Simulation summary

Ga₂ZnS₄ [P4̄2m, no. 111] by a hybrid's calculation of manganese's light (HSE06 ΔSCF on r2SCAN+U's structure, scaled to measurement) => energy of Mn²⁺'s emission 1.973 eV
Ca₄Tl₃O₉ [C2/m, no. 12] by r2SCAN+rVV10 => bulk modulus 117 GPa
CuSi [Immm], dilute Pb solute by r2SCAN => heat of solution of Pb 1.52 eV, heat of solution of Pb at saturation 1.52 eV, change of volume by one atom of Pb 15.0 Å³
Co₂Fe [P4/mmm, no. 123], (110) slab by RPBE => adsorption energy of COOH by RPBE -0.68 eV, adsorption energy of HCOO by RPBE -1.34 eV, adsorption energy of COOH less that of HCOO by RPBE 0.662 eV